First-principles data

1T-HfS2 (P-3m1); MS2; computed minimum vertical band gap 2.086 eV
SrScCuSSe2 (Cmcm); hybrid DFT (HSE06); computed minimum vertical band gap 2.017 eV
ordered Ga0.2Al0.8As0.2Sb0.8 (R3m, No. 160), (11-20) facet, 4.3 Å thick film; hybrid DFT (HSE06); computed minimum vertical band gap 2.236 eV
AsSe2 (C2/m, No. 12), two-dimensional structure, 2-layer slab; HSE06+D3; computed minimum vertical band gap 1.829 eV
Cs2PbF2Cl2 (I4/mmm, No. 139), (100) facet, 9.7 Å thick film; hybrid DFT (HSE06); computed minimum vertical band gap 5.025 eV
Ge2HfTiO6 (R3m), (11-20) surface, 8.4 Å film; HISS; computed minimum vertical band gap 2.588 eV
BeZnTe2 (I-42d), (110) surface, 8.3 Å film; hybrid DFT (HSE06); computed minimum vertical band gap 3.028 eV
BaMgF4 (barium magnesium fluoride), slab model of the (010) surface, approx. thickness 7 Å, H instead of the outermost F; HISS; computed minimum vertical band gap 4.999 eV
Sr2SnS3 (C2/c, No. 15), (001) facet, 11.9 Å thick film; SG4; computed minimum vertical band gap 1.954 eV
corundum-type titanium(III) oxide, (11-20) facet, 7.6 Å thick film; hybrid DFT (HSE06); computed minimum vertical band gap 0.903 eV
CaSn2S3 (I4/mmm, No. 139), (110) facet, 11.4 Å thick film; hybrid DFT (HSE06); computed minimum vertical band gap 2.081 eV
CuGaTe2 (copper gallium telluride) (P3m1, No. 156), (11-20) facet, 6.4 Å thick film; hybrid DFT (HSE06); computed minimum vertical band gap 1.439 eV [lab value: bulk CuGaTe2 (chalcopyrite, I-42d): band gap = 1.23 eV]
Ga3Al2N2P3 (I-4m2, No. 119), (100) facet, 3.6 Å thick film; HSE12s (remark: doubtful: the cells may differ in a second way, such as a distortion that only some of them made, so their differences needn't come from the stated change); computed minimum vertical band gap 1.981 eV
ScTl5S4 (C2/m, No. 12), two-dimensional structure, 2-layer slab; hybrid DFT (HSE06); computed minimum vertical band gap 2.024 eV
Tl2HgSnTe4 (I-42m), (100) surface, 16.8 Å film; hybrid DFT (HSE06); computed minimum vertical band gap 1.310 eV
NaInSi2O6 clinopyroxene; HISS; computed minimum vertical band gap 6.836 eV
Sr2PbSnO6 (P21/c, No. 14), (010) facet, 11.8 Å thick film; r²SCAN+rVV10; computed minimum vertical band gap 1.201 eV
gamma-TaNO, (001) facet, 6.4 Å thick film; PBE0@PBE; computed minimum vertical band gap 4.015 eV [lab value: bulk TaNO (C2/m): smallest direct gap = 2.59 eV (powder, optical)]
KAuCl2 (C2/m), (100) surface, 4.1 Å film; HISS+SOC; computed minimum vertical band gap 5.772 eV
ordered CdSe0.5Te0.5 (Pmn21, No. 31), (100) facet, 8.9 Å thick film; HSE06@PBE; computed minimum vertical band gap 2.067 eV
KPbP (P63mc, No. 186); HISS; computed minimum vertical band gap 1.119 eV
ordered Ga0.2Al0.8P0.2As0.8 (Imm2, No. 44), (100) facet, 4.0 Å thick film; DFT (r2SCAN); computed minimum vertical band gap 2.370 eV
GaAlNAs (Pmn21), (100) surface, 5.2 Å film; r²SCAN+D4; computed minimum vertical band gap 1.463 eV
Ba2HfS2Se2 (I4/mmm, No. 139), (100) facet, 12.3 Å thick film; DFT (LDA); computed minimum vertical band gap 0.967 eV